compound & symmetry & experiment & theory & result \\
\hline
orthorhombic Ni$_5$Cr$_2$O$_8$ & Immm & - & r2SCAN+U & rigidity modulus 101 GPa; modulus of elasticity 257 GPa \\
orthorhombic Ba$_2$ZnS$_3$ & Pnma & band gap 3.18 eV (powder, optical absorption spectrum) & DFT-HSE06 & calculated smallest direct gap 2.94 eV; calculated E$_g$ (with SOC) 2.91 eV \\
rhombohedral SrCa$_3$P$_2$I$_2$ & R$\bar{3}$m & - & DFT-r2SCAN & total magnetic moment per atom 0.00 μB/atom \\
monoclinic WCdSr$_2$O$_6$ & - & - & r2SCAN+U, scaled to measurement & E$_{em}$(Mn²⁺) from r²SCAN+U 1.77 eV \\